Calculated properties

Task: estimate the DFT (r2SCAN) result for monoclinic La2BiRhO6 in No. 14.
Answer: energy above the hull (EAH) 105 meV atom⁻¹, atomization energy per atom 5.62 eV per atom, volumetric mass density 7.93 g cm⁻³ and SOC-corrected formation energy -2.314 eV per atom

Q: What does DFT (r2SCAN) give for monoclinic Cs3NpF6 in No. 12?
A: The ΔH_f is -3.39 eV per atom.

Task: estimate the DFT (r2SCAN) result for orthorhombic SrMgAgGa2 in No. 44.
Answer: unscreened Drude plasma energy 5.10 eV, minimum Drude plasma frequency over polarization directions 4.71 eV, lowest-energy plasmon 11.57 eV, solar absorptance of an opaque sample 40 %, luminous transmittance of a 10 nm thick film 19 % and hyperbolic bandwidth 0.00 eV

Task: estimate the r2SCAN+rVV10 result for monoclinic Li2Sn3Br8 in No. 12.
Answer: EFG tensor eigenvalue V_zz for Li 0.057 ×10²¹ V/m², quadrupole asymmetry parameter for lithium 0.60, absolute value of eQV_zz/h at the lithium nucleus 0.055 MHz and highest NQR transition frequency for Li 0.029 MHz

Task: estimate the hybrid DFT (HSE06) result for Sr4PdO6 in R-3c.
Answer: calculated band gap 3.32 eV

Task: estimate the DFT (r2SCAN) result for monoclinic Pd5Pt2Zn2 in No. 9.
Answer: Pd 4d partial density of states at the Fermi level per eV per Pd atom 1.05, Pt 5d partial density of states at the Fermi level per eV per Pt atom 1.47 and Zn 3d partial density of states at the Fermi level per eV per Zn atom 0.009

Q: What does r2SCAN+rVV10 give for monoclinic Rb2U2HfSe6 in No. 12?
A: The electron effective mass is 0.66 m_e.

Measurements on Cd(VO)2(PO4)2 (Fdd2) find a volume of 10.93 Å³/atom (diffraction).
Q: What does r2SCAN+U give for orthorhombic Cd(VO)2(PO4)2 in No. 43?
A: The atomic volume is 10.9 Å³/atom.

Task: estimate the r2SCAN+rVV10 result for tetragonal Cs2CaMgBi2 in No. 115.
Answer: m_n* parallel to the (001) plane 0.14 m_e and c-axis electron effective mass 0.21 m_e

Q: What does DFT (r2SCAN) give for tetragonal Zr3RhZn2 in No. 123 (remark: metallic, and in good metals electrons carry most of the heat)?
A: The ratio of bulk to shear moduli (K/G) is 3.39, the longitudinal wave velocity is 4.85 km s⁻¹, the shear wave velocity is 2.23 km s⁻¹, the mean sound velocity v_m is 2.51 km s⁻¹, the Θ_D is 285 K and the κ_ph,min is 0.75 W/(m·K).

Q: What does DFT (r2SCAN) give for monoclinic La4NiIr in No. 12?
A: The logarithmic derivative of the magnetic moment with respect to volume is -1.28 and the bulk modulus of elasticity is 18.0 GPa.

Q: What does r2SCAN+rVV10 give for orthorhombic Ba2In3Bi5 in No. 72?
A: The Ba 5d partial density of states at the Fermi level per eV per Ba atom is 0.24, the In 5s partial density of states at the Fermi level per eV per In atom is 0.11, the In 5p partial density of states at the Fermi level per eV per In atom is 0.18, the Bi 6s partial density of states at the Fermi level per eV per Bi atom is 0.037 and the Bi 6p partial density of states at the Fermi level per eV per Bi atom is 0.33.

Task: estimate the DFT (r2SCAN) result for tetragonal Sc2GaSi2 in No. 127.
Answer: atomic volume 17.3 Å³/atom

Q: What does DFT (r2SCAN) give for orthorhombic NbInSb in No. 70?
A: The calculated electronic band gap E_g with SOC included is 0.00 eV.

Task: estimate the r2SCAN shifted to the HSE06 gap result for triclinic CaWON2 in No. 1.
Answer: photon energy at which the direct absorption coefficient reaches 1 μm⁻¹ 3.80 eV, calculated absorption edge offset above E_g 0.26 eV, photon energy at which the direct absorption coefficient reaches 10 μm⁻¹ 3.88 eV, direct-transition absorption coefficient α(589 nm) 0.00 per μm and theoretical maximum power conversion efficiency of a 0.5 μm thick solar cell from direct absorption 0.3 %

Q: What does r2SCAN+U shifted to the HSE06 gap give for triclinic MgV2O4 in No. 1?
A: The refractive index extrapolated to infinite wavelength is 2.09, the high-frequency relative permittivity is 4.35, the n(589 nm) is 2.18, the long-wavelength refractive-index anisotropy is 0.099, the optical birefringence at 589 nm is 0.144 and the photon energy at which the direct absorption coefficient reaches 1 μm⁻¹ is 2.82 eV.